Computed values

Crystal  Space group  Method  Volume [Å³ per atom]  experiment
CeIn5Rh  P4/mmm  r2SCANh  23.6  -
wurtz-stannite copper zinc silicon sulfide  -  r2SCAN+D4  17.7  volume 18.26 Å³/atom (296 K, diffraction)
potassium hydroxide  P21/c  rev-vdW-DF2  13.6  volume 14.04 Å³/atom (diffraction)
CsCl-type LaAg  Pm-3m  PBE  28.1  volume 26.58 Å³/atom (diffraction)
Na2ZnGe2Se6  I4/mcm  revPBE+D3  24.2  volume 25.62 Å³/atom (293 K, diffraction)
jalpaite (Ag3CuS2)  -  B3LYP  22.2  volume 18.41 Å³/atom (diffraction)
Ge3Ti5  P63/mcm  HSE06  15.8  volume 16.06 Å³/atom (diffraction)
cerium monosilicide  Pnma  revTPSS  22.7  volume 24.42 Å³/atom (diffraction)
CeK2O8P2  I41/amd  LAK  16.1  volume 15.86 Å³/atom (diffraction)
WB4  P63/mmc  rVV10  8.4  -
Pb3Zr5  P63/mcm  r2SCAN  23.6  volume 23.04 Å³/atom (diffraction)
RbY(TeO3)2  Pnma  PBEsol  17.8  volume 17.90 Å³/atom (298 K, diffraction)
spinel cadmium chromite  Fd-3m  HSE06  11.3  volume 11.34 Å³/atom (diffraction)
BRe3  Cmcm  vdW-DF2  13.3  volume 12.21 Å³/atom (diffraction)
monoclinic CaO5Si2  -  r2SCAN+rVV10  10.0  volume 10.00 Å³/atom (diffraction)
monoclinic hafnium oxide  -  PBEsol  11.4  volume 11.53 Å³/atom (diffraction)
rock-salt BaSe  Fm-3m  r2SCAN  37.1  volume 35.94 Å³/atom (diffraction)
graphite (C)  P63/mmc  optB88-vdW  8.8  volume 8.82 Å³/atom (diffraction)
CrB-type NiPr  -  OFR2  21.6  volume 22.06 Å³/atom (diffraction)
fluorite-type strontium chloride  Fm-3m  BLYP  30.4  volume 28.23 Å³/atom (diffraction)
magnesium sulfide  F-43m  SCAN  22.5  MgS (Fm-3m): volume 17.61 Å³/atom (diffraction)
KSb5S8  Pc  vdW-DF3-opt2  25.4  -
alpha-phosphorus sesquisulfide  -  PBE+D3  23.1  volume 24.29 Å³/atom (diffraction)
ZrSnS3  Pnma  r2SCAN+D3  23.9  volume 23.63 Å³/atom (295 K, diffraction)